Computed values

formula & space group & theory & formation energy per atom [eV per atom] & lab value \\
\hline
La3BiO7 & Cmcm & r²SCANh & -2.9 & - \\
Sc$_{5}$Si$_{3}$ & P6$_{3}$/mcm, hexagonal & DFT-r2SCAN & -0.8 & formation enthalpy = -719.1 kJ/mol (solute-solvent drop calorimetry at 1473 K) \\
Ni$_{2}$Pa$_{3}$B$_{2}$N$_{3}$ & I4/mmm, tetragonal & DFT-r2SCAN & -1.2 & - \\
Ti$_{3}$NbAl$_{2}$ & P$\bar{3}$m1, trigonal & r²SCAN+rVV10 & -0.4 & - \\
Ca$_{5}$Sn$_{2}$As$_{6}$ & Pbam, orthorhombic & r²SCAN+rVV10 & -1.1 & - \\
B2 YRh & - & r²SCAN+rVV10 & -0.9 & formation enthalpy = -152 kJ/mol \\
double perovskite ReCoBa2O6 & - & r²SCAN+U & -2.4 & - \\
Sc2Ni2In & P4/mbm & DFT-r2SCAN & -0.5 & - \\
Sn$_{2}$Te$_{5}$ & C2/m, monoclinic & DFT-r2SCAN & -0.1 & - \\
Pm$_{2}$SiO$_{4}$Se & Pbcm, orthorhombic & DFT-r2SCAN & -3.3 & - \\
LaAgSb2 & P4/nmm & DFT-r2SCAN & -0.8 & - \\
Ba$_{4}$Zr$_{3}$TiO$_{12}$ & P4/mmm, tetragonal & DFT-r2SCAN & -3.5 & - \\